HgS [P3221]; PET-OMAD-S (machine-learned potential); volume: 23.2 Å³/atom; vs experiment: volume = 23.55 Å³/atom (diffraction)
Th₅Sb₃ [No. 193], under an applied pressure of 4 GPa; GGA-PBEsol; volume: 28.2 Å³/atom